Simulation summary

compound	symmetry	system	observed	theory	remark	computed Eg [eV]
ordered Zr₀.₅Ti₀.₅SnS₄	C2/m	-	-	r²SCAN	-	0.51
AlB₂N₃	Cm	uniaxially strained by +2% along [001], zero transverse strain	-	GW (G₀W₀@PBE)	-	4.10
AlVO₃	R3c	alternating spin-up and spin-down (101̄0) planes	-	HSEsol	-	2.94
SnAl₂SrO₆	P3̄m1	-	-	HSE06@PBE	-	2.55
alpha-trisilicon tetranitride	P31c	biaxially strained by +1% in the (0001) plane, cell otherwise fixed	unstrained Si3N4 (P31c): optical gap = 5.6 eV (powder, diffuse reflectance edge)	HSE06@PBE	-	5.94
In2GaSe3	-	sheet	-	GGA-PBE	-	1.71
GaAlN2	P3m1	-	-	HSE06@PBE	-	4.22
CrMoW₂N₄	P3m1	-1% (101̄0) biaxial strain	-	revTPSS	doubtful	0.00